{"compound": "tetragonal W5Ta", "space_group": "P4/mmm, #123", "system": "under biaxial strain of +1% in the (001) plane", "method": "r2SCAN", "strain normal to the (001) plane [%]": -0.844}
{"compound": "rhombohedral CsBiSe2", "space_group": "R3m, #160", "method": "r2SCAN", "volume [Å³/atom]": 34.4}
{"compound": "trigonal Sc3TiPd12", "space_group": "P-3m1, #164", "method": "HSE03", "theoretical band gap [eV]": 0.00}
{"compound": "rhombohedral RaPtCl6", "space_group": "R-3m, #166", "system": "under biaxial strain of -0.75% in the (0001) plane", "method": "MN12-SX", "onset of strong absorption (10 per μm) [eV]": 3.957, "reflectance at 589 nm [%]": 12.51, "refractive index at 589 nm": 2.094, "extinction coefficient at 589 nm": 0.000, "refractive index at 193 nm": 1.776, "extinction coefficient at 193 nm": 1.038}
{"compound": "Ga4AlBAs6", "space_group": "P3m1", "method": "SCAN", "theoretical band gap [eV]": 0.22}
{"compound": "monoclinic CoInNi4", "space_group": "Pm, #6", "method": "PBEsol", "mean distance from the In site to its 12 nearest neighbours [Å]": 2.616}
{"compound": "rhombohedral Zr2Ta3Cr", "space_group": "R-3m, #166", "system": "uniaxial ε_[1-100] = +2.4%, ε⊥ = 0", "method": "HSE06", "density of states within about 0.2 eV of the Fermi level [states/eV per atom]": 0.750}
{"compound": "monoclinic YSO", "space_group": "C2/m, #12", "system": "ordering with Cm symmetry, 54% of pairs unlike", "method": "HISS", "remark": "doubtful: it includes the strain energy of another functional's geometry", "energy relative to the Cm order with 82% unlike pairs [meV/atom]": 292.0}
{"compound": "rhombohedral RbScSSe", "space_group": "R3m, #160", "method": "PBEsol", "hole mass (harmonic mean over directions) [m_e]": 0.417, "shear modulus (Hill average) [GPa]": 29.32, "Young's modulus (Hill average) [GPa]": 72.96, "elastic constant C11 [GPa]": 87.64, "elastic constant C12 [GPa]": 25.31}
{"compound": "Ag7In", "space_group": "Pmmm", "method": "PET-OMAD-S (machine-learned potential)", "lowest optical phonon at the zone centre (negative if imaginary) [cm⁻¹]": 70.15}
{"compound": "87R-SiC", "system": "under biaxial strain of +2.4% in the (11-20) plane", "method": "r2SCAN", "energy relative to the unstrained cell [meV/atom]": 20.66, "mean in-plane stress, positive in tension [GPa]": 12.87}
{"compound": "hexagonal LiBa2AgAs2", "space_group": "P-6m2, #187", "method": "PET-OMAD-S (machine-learned potential)", "energy of formation [eV/atom]": -0.88}
{"compound": "monoclinic Sn3Bi2Se3Te3", "space_group": "C2/m, #12", "method": "r2SCAN", "density of states within about 0.4 eV of the Fermi level [states/eV per atom]": 0.274}
{"compound": "trigonal TiNb3Se8", "space_group": "P-3m1, #164", "method": "r²SCAN+D3(BJ)", "reflectance at 589 nm [%]": 27.12, "refractive index at 589 nm": 1.858, "extinction coefficient at 589 nm": 1.425, "refractive index at 193 nm": 1.484, "extinction coefficient at 193 nm": 1.809}
{"compound": "delta-WN", "space_group": "P-6m2", "method": "r2SCAN", "volume [Å³/atom]": 10.2, "experimental value": "volume 10.23 Å³/atom (diffraction)"}
{"compound": "trigonal In6P3AsSb2", "space_group": "P3m1, #156", "system": "under uniaxial strain of -1% in the [0001] direction", "method": "M06-HF", "theoretical band gap [eV]": 4.28}
{"compound": "rhombohedral CsIBr6", "space_group": "R-3, #148", "method": "HSE06", "theoretical band gap [eV]": 2.62}
{"compound": "monoclinic Ag2ZnSiSe2Te2", "space_group": "C2, #5", "method": "r2SCAN", "shortest distance from Ag to its first shell of neighbours [Å]": 2.653, "longest distance from Ag to its first shell of neighbours [Å]": 2.765}
{"compound": "trigonal La3Y2ScO9", "space_group": "P3m1, #156", "method": "PBEsol", "volume [Å³/atom]": 14.2}
{"compound": "beta-SnS", "space_group": "Cmcm, #63", "system": "under uniaxial strain of -1.6% in the [010] direction", "method": "r²SCAN+rVV10", "volume [Å³/atom]": 23.6, "experimental value": "unstrained SnS (Pnma): volume 24.31 Å³/atom (diffraction)"}
{"compound": "rhombohedral ordered Cd0.2Zn0.8S0.4Se0.6", "space_group": "R3m, #160", "system": "under biaxial strain of -1.2% in the (0001) plane", "method": "HSE06", "volume [Å³/atom]": 22.6}
{"compound": "trigonal SnIn4Te7", "space_group": "P-3m1, #164", "method": "r²SCAN+rVV10", "energy of formation [eV/atom]": -0.35}
{"compound": "orthorhombic Nb4Au", "space_group": "Fmmm, #69", "method": "r2SCAN", "theoretical band gap [eV]": 0.00}
{"compound": "orthorhombic CaLaAgS2Se", "space_group": "Cmcm, #63", "method": "PBEsol", "energy of formation [eV/atom]": -1.57}
{"compound": "Cu2GeSe3", "space_group": "Fdd2", "system": "at 6 GPa", "method": "PBEsol", "lattice constant a [Å]": 7.653, "lattice constant b [Å]": 23.03, "lattice constant c [Å]": 10.79, "density [g/cm³]": 6.101, "mean distance to the nearest neighbour [Å]": 2.323, "shortest distance from Se to its first shell of neighbours [Å]": 2.307, "experimental value": "Cu2GeSe3 (tetragonal) at ambient pressure: density 5.57 g/cm³ (experimental, not X-ray)"}
{"compound": "hexagonal Sc3Pd2Al4", "space_group": "P-6, #174", "system": "lattice parameters set to Sc3Pd2In4 values", "method": "r2SCAN", "bulk modulus [GPa]": 54}
{"compound": "rhombohedral Mn3GaVSe8", "space_group": "R3m, #160", "method": "rMS-RPBEl", "remark": "doubtful", "density of states within about 0.4 eV of the Fermi level [states/eV per atom]": 0.286, "spin polarisation near the Fermi level [%]": 45.51, "largest spin moment on one atom [μB]": 2.908}
{"compound": "cubic BaPbSc4O8", "space_group": "F-43m, #216", "method": "HSE06", "density [g/cm³]": 5.264, "mean distance to the nearest neighbour [Å]": 2.181, "lattice constant a [Å]": 9.372, "mean distance from the Pb site to its 4 nearest neighbours [Å]": 2.362}
{"compound": "monoclinic Ta4Mo3", "space_group": "C2/m, #12", "method": "PBEsol", "density of states within about 0.2 eV of the Fermi level [states/eV per atom]": 0.685}
{"compound": "cubic NiW", "space_group": "Pm-3m, #221", "method": "PBEsol+SOC", "density of states within about 0.2 eV of the Fermi level [states/eV per atom]": 1.351}
{"compound": "fluorite-type SiO2", "space_group": "Fm-3m", "method": "r²SCAN+D3(BJ)", "theoretical band gap [eV]": 2.68, "experimental value": "SiO2 (phase not stated): band gap 9.0 eV (300 K)"}
{"compound": "hexagonal VNi7", "space_group": "P-6m2, #187", "method": "PBEsol", "lattice constant a [Å]": 4.938, "lattice constant c [Å]": 3.997, "density [g/cm³]": 9.085, "mean distance to the nearest neighbour [Å]": 2.452}